optB88-vdW gives the rhombohedral Cu3Al4 (11-20) surface [R-3m] (7.0 Å film) (remark: doubtful: it includes the strain energy of another functional's geometry) a surface energy of 1.22 J/m².
DFT-HSE06 gives neutral V_Cd (site 2 of 3) in monoclinic MgCd3S3Se [Pm] (32-atom cell) a calculated widest gap near the Fermi level of 2.254 eV and a calculated gap between filled and empty levels of 2.254 eV.
DFT-HSE06 predicts that the cubic Nb4InTe4Se4 (001) surface [F-43m] (16.5 Å film) (remark: doubtful: it includes the strain energy of another functional's geometry) has a surface energy of 0.13 J/m².
DFT-r2SCAN predicts that monoclinic Y6PSe3S2 [C2/m] has a shortest distance between two atoms of 2.715 Å.
DFT-HSE06 predicts that the (11-20) surface of Fr2HCl [R-3m] (14.2 Å film) has an ionization energy of 4.03 eV.
DFT (LDA) gives an atomically thin sheet of rhombohedral NbS2H [R3m] (3 layers) a cleavage energy of 0.30 J/m².
MGGAC predicts that the rhombohedral Co3PdNi (11-20) surface [R3m] (8.9 Å film) has a magnetic moment of 1.36 μB per atom.
DFT (LDA) predicts that an atomically thin sheet of rhombohedral SrGe2As2 [R-3m] (1 layer) has a cleavage energy of 0.94 J/m².
r2SCAN+D3(BJ) predicts that Cl substituting for S (next to 3 Zr) in ZrSnS2Se2 [P3m1] (12.5% Cl) has a lattice constant a of 3.725 Å, a lattice constant c of 12.10 Å, a mean distance from the doped site to its 3 nearest neighbours of 2.697 Å and a change in volume per atom of -0.354 %.
SG4 gives the tetragonal TiNi2Al5 (100) surface [I4/mmm] (7.8 Å film) (remark: doubtful: it includes the strain energy of another functional's geometry) a surface energy of 2.02 J/m².
DFT-r2SCAN gives the (10-10) surface of Hf6GeAs2 [P-62m] (18.7 Å film) a density of states within about 0.2 eV of the Fermi level of 0.540 states/eV per atom.
DFT (LDA) gives tetragonal Rh3NiAl4 [P4/mmm] a density of states within about 0.4 eV of the Fermi level of 0.370 states/eV per atom.
HSE06+D3(BJ) gives neutral V_S (site 6 of 8) in monoclinic HfZr2TiS8 [Cm] (24-atom cell) (remark: doubtful: the moment doesn't fit the electron count, so bands are partly filled on this k-mesh) a calculated widest gap near the Fermi level of 0.235 eV, a calculated gap between filled and empty levels of 0.000 eV, a net spin moment of the cell of 1.5 μB and a largest spin moment on one atom of 0.296 μB.
N12-SX gives a sheet of InPbClI2 [Cmcm] (2 layers) an ionization energy of 5.66 eV.
DFT-HSE06 predicts that Si_Sn in cubic BaSnO3 (12.5% Si) has a lattice constant a of 4.080 Å, a mean distance from the doped site to its 6 nearest neighbours of 1.881 Å and a change in volume per atom of -2.999 %.
DFT-r2SCAN gives neutral In_P in orthorhombic InGaPSb [I2_12_12_1] (32-atom cell) a mean outward shift of the defect site's first shell of neighbours of 0.191 Å and a largest shift of a host atom of 0.240 Å.
TM predicts that monoclinic PbSnSSe [P2_1/m] (remark: doubtful) has a hole mass (harmonic mean over directions) of 0.151 m_e.
DFT-PBEsol predicts that tetragonal RhPtNiAl3 [P4mm] has an elastic constant C33 of 226.6 GPa, an elastic constant C44 of 111.8 GPa and a Poisson's ratio (Hill average) of 0.345.
DFT-HSE06 gives neutral V_O (next to 1 Ag, 1 Pt and 2 Sc) in orthorhombic ScAgPtO4 [Imma] (28-atom cell, from the pure elements) (remark: doubtful: it includes the strain energy of another functional's geometry) a formation energy of 2.54 eV.
GAM gives neutral Ru_Pt in tetragonal Ru3Pt2 [I4/mmm] (25-atom cell) a density of states within about 0.4 eV of the Fermi level of 1.197 states/eV per atom.
DFT (LDA) predicts that Be2Zn2Te3S [Cm] has an electron effective mass of 0.35 electron masses.
r2SCAN+rVV10 predicts that rhombohedral ScZr4Ni5Sn5 [R3m] has a density of states within about 0.4 eV of the Fermi level of 0.484 states/eV per atom.
v2-sregTM predicts that the hexagonal LaPtBi (11-20) surface [P6_3mc] (9.4 Å film) has an electron affinity of 3.64 eV.
AM05 predicts that neutral V_Sb (next to 1 Al and 3 Ga) in monoclinic Ga2AlSb3 [Cm] (36-atom cell, from the pure elements) (remark: doubtful: it includes the strain energy of another functional's geometry) has a formation energy of 2.77 eV.
DFT-HSE06 predicts that rhombohedral La2FeSnO6 [R-3] (remark: not the ground state) has a calculated band gap of 2.96 eV.
DFT-r2SCAN predicts that cubic MnFeAs [F-43m] (remark: doubtful) has a volume of 14.5 Å³ per atom. In the lab, MnFeAs (P4/nmm) shows a volume of 14.00 Å³/atom (diffraction).
PET-OMat-S (machine-learned potential) predicts that tetragonal MnRh2Al3 [P4/mmm] has a formation energy of -0.80 eV per atom.
DFT-HSE06 predicts that Ag substituting for Pd in Mg4Pd3 [R-3] (1 in 12) has a substitution energy of 1.27 eV.
DFT-r2SCAN gives Zn_Fe in tetragonal Ta4FeP [P4/mcc] (1 in 4) a substitution energy of 0.07 eV.
DFT-HSE06 gives the tetragonal Cd2SnSiP4 (100) surface [I-4] (8.6 Å film) a surface energy of 0.87 J/m².
TM gives the rhombohedral Zr2GaN (11-20) surface [R3m] (9.7 Å film) a calculated band gap of 0.00 eV.
DFT-r2SCAN gives Nb_Ta (site 3 of 3) in trigonal ZrTa5Al2C4 [P-3m1] (1 in 20) a lattice constant a of 3.126 Å, a lattice constant c of 19.23 Å, a mean distance from the doped site to its 6 nearest neighbours of 2.237 Å and a change in volume per atom of 0.081 %.